Simulation summary

cubic TiCo in Pm$\bar{3}$m, #221 ((001) in-plane biaxial strain of +0.75%) was studied in r2SCAN, where its average volume per atom equals 13.5 Å³/atom.

YScTa2O8 in P2 (+1.6% biaxial strain in the (001) plane) was studied in SevenNet-l3i5 (machine-learned potential), where its average volume per atom equals 12.8 Å³/atom.

Within PBEsol, SrZn2Ge2 in I4/mmm is found to have an average volume per atom of 19.9 Å³/atom.

orthorhombic Ag$_2$MgGeS$_4$ in Aem2, #39 was studied in PBEsol, where its average volume per atom equals 21.8 Å³/atom.

rhombohedral Cu$_3$TeS$_3$Cl in R3m, #160 ((0001) in-plane biaxial strain of -1.6%) was studied in PBE, where its average volume per atom equals 20.2 Å³/atom. Experiment gives unstrained Cu3TeS3Cl (R3m) a volume of 20.34 Å³/atom (293 K, diffraction).

Within PBE, CdZnGa4O8 in C2/m (-0.5% biaxial strain in the (001) plane) is found to have an average volume per atom of 11.3 Å³/atom.

Within Stillinger-Weber (force field), CdZnSSe in Pmm2 (+2% biaxial strain in the (010) plane) is found to have an average volume per atom of 24.4 Å³/atom.

cubic SiGeO$_4$ in F$\bar{4}$3m, #216 was studied in rigid-ion Morse (force field), where its average volume per atom equals 18.9 Å³/atom.

Within MACE-MPA-0 (machine-learned potential), trigonal IrRhNiAl$_3$ in P3m1, #156 is found to have an average volume per atom of 13.3 Å³/atom.

Within PBE, orthorhombic SnGeO$_4$ in Pmn2$_1$, #31 (under uniaxial strain of +1% in the [100] direction) is found to have an average volume per atom of 11.1 Å³/atom.

Within PET-OMAD-S (machine-learned potential), hexagonal TaNb$_5$C$_6$ in P$\bar{6}$m2, #187 is found to have an average volume per atom of 11.3 Å³/atom.

Within PET-OMat-S+D3(BJ) (machine-learned potential), pyrochlore Yb$_2$Ti$_2$O$_7$ ((001) in-plane biaxial strain of +3%) is found to have an average volume per atom of 11.8 Å³/atom. In the lab, unstrained Yb2Ti2O7 (Fd-3m) shows a volume of 11.48 Å³/atom (293 K, diffraction).